First-principles data

AuLi5Cl6 [#146], -1.2% uniaxial deformation along [0001] | PBE0@PBE | calculated smallest valence-to-conduction band gap at the same k-point: 4.679 eV
BaO [#129], with the lattice vectors of PbO | HSE | calculated smallest valence-to-conduction band gap at the same k-point: 3.846 eV [measured: unstrained BaO (NaCl type, Fm-3m): smallest direct gap 3.98 eV (single crystal, 2 K, direct gap at X point)]
ZnIn6SiN8 [#6] | HSE | calculated smallest valence-to-conduction band gap at the same k-point: 1.120 eV
NaBr [#225], with the lattice vectors of NaCl | HSE | calculated smallest valence-to-conduction band gap at the same k-point: 5.938 eV [measured: unstrained NaBr (rock-salt, Fm-3m): band gap 7.5 eV (approximate)]
Ba2ZrTiO6 [#225], +2% biaxial (001) strain at constant perpendicular cell length | GGA-PBE | calculated smallest valence-to-conduction band gap at the same k-point: 2.282 eV
Ga6AlAs6Sb [#8], -0.8% biaxial strain parallel to (001) | HSE06@PBE | calculated smallest valence-to-conduction band gap at the same k-point: 1.040 eV
4H-SiC, initial symmetry P63mc | GFN1-xTB (tight binding) | calculated smallest valence-to-conduction band gap at the same k-point: 3.118 eV [measured: SiC (3C, F-43m): smallest direct gap 6.0 eV (298 K)]
Ba3O2Se [#139] | HSE06@PBE | calculated smallest valence-to-conduction band gap at the same k-point: 2.730 eV
epsilon-FeSi, under 2 GPa pressure | GW (G0W0 from PBE) (remark: doubtful: the step to a band edge, which was taken from another method's bands, may not hold here) | calculated smallest valence-to-conduction band gap at the same k-point: 0.207 eV [measured: FeSi (cubic FeSi (B20), P213) at ambient pressure: smallest direct gap 0.07 eV (single crystal, 7 K, spectroscopic ellipsometry)]
MgS [#186] | HSE06@PBE | calculated smallest valence-to-conduction band gap at the same k-point: 4.493 eV
T1-phase NaNbO3 [Cmcm], -1.5% biaxial strain in the (001) plane | HSE06@PBE | calculated smallest valence-to-conduction band gap at the same k-point: 3.646 eV [measured: unstrained NaNbO3 (Pbcm): smallest direct gap 4.45 eV (295 K, spectroscopic ellipsometry)]
NaLaTi2O6 [#121] | rSCAN | calculated smallest valence-to-conduction band gap at the same k-point: 2.396 eV
MgCdGe2P4 [#82], -1.2% biaxial strain parallel to (001) | HSE06@PBE | calculated smallest valence-to-conduction band gap at the same k-point: 2.275 eV
GaBP2 [#115] | PBEsol+D3(BJ) | calculated smallest valence-to-conduction band gap at the same k-point: 0.639 eV
ZnCl2, sheet | HSE | calculated smallest valence-to-conduction band gap at the same k-point: 6.303 eV
tetragonal WO3 [#129], -1.5% biaxial strain parallel to (100) | r²SCAN | calculated smallest valence-to-conduction band gap at the same k-point: 0.941 eV [measured: unstrained WO3 (P21/c): smallest direct gap 3.5 eV (direct optical gap, photoelectrochemical)]
SnGe3Si2N8 [Pm], +1.6% biaxial strain in the (001) plane | GGA-PBE | calculated smallest valence-to-conduction band gap at the same k-point: 2.111 eV
SiSn [#216] | GGA-PBE | calculated smallest valence-to-conduction band gap at the same k-point: 0.687 eV
GeBi2Sb2Se7 [#156], +1% biaxial strain parallel to (0001) | GGA-PBE (remark: doubtful: the gap is so narrow that the bands may be crossed or inverted) | calculated smallest valence-to-conduction band gap at the same k-point: 0.115 eV
Bi2S3, sheet, under an in-plane biaxial strain of +3.6% | GGA-PBEsol | calculated smallest valence-to-conduction band gap at the same k-point: 1.259 eV
In4GaAlN6 [#8], -1% uniaxial deformation along [001] | HSE06@PBE | calculated smallest valence-to-conduction band gap at the same k-point: 1.396 eV
KO3Br [#160] | GW (G0W0 from PBE) | calculated smallest valence-to-conduction band gap at the same k-point: 6.699 eV
BaSr2Sn3O9 [#123] | r2SCAN+rVV10 | calculated smallest valence-to-conduction band gap at the same k-point: 2.656 eV
PbSiP2 [#156] | GW (G0W0 from PBE) | calculated smallest valence-to-conduction band gap at the same k-point: 1.663 eV
hexagonal LiO, +0.5% uniaxial deformation along [11-20] | HSE06@PBE | calculated smallest valence-to-conduction band gap at the same k-point: 4.436 eV [measured: unstrained LiO (P63/mmc): optical gap 3.0 eV (powder, 295 K, UV/Vis diffuse reflectance)]
NaInCl4 [#166], under 3 GPa pressure | GGA-PBEsol | calculated smallest valence-to-conduction band gap at the same k-point: 2.584 eV
ScIn3O6 [R3] | LAK | calculated smallest valence-to-conduction band gap at the same k-point: 3.350 eV
GaAl5N6 [P3m1] | HSE06@PBE | calculated smallest valence-to-conduction band gap at the same k-point: 4.834 eV
ZrSi2O6 [#21], +1.5% biaxial strain parallel to (001) | GGA-PBE | calculated smallest valence-to-conduction band gap at the same k-point: 5.245 eV
Ga2BP3 [#44], +1.5% biaxial strain parallel to (001) | HSE06@PBE | calculated smallest valence-to-conduction band gap at the same k-point: 1.911 eV
Al3P2As [#156] | LDA (VWN) | calculated smallest valence-to-conduction band gap at the same k-point: 1.652 eV
In3GaTeSe3 [#8] | optB86b-vdW | calculated smallest valence-to-conduction band gap at the same k-point: 0.231 eV